First-principles data

1. EuIn2As2 [P63/mmc]: HSEsol θ_Debye 260 K
2. 2H-GaS: vdW-DF2 elastic stiffness coefficient c33 32.5 GPa, elastic stiffness coefficient c44 4.3 GPa, elastic stiffness coefficient c66 33.5 GPa; vs experimental value: C33 38 GPa (Brillouin scattering by Polian et al.), C44 12 GPa (single crystal), C66 44.3 GPa (Brillouin scattering by Polian et al.)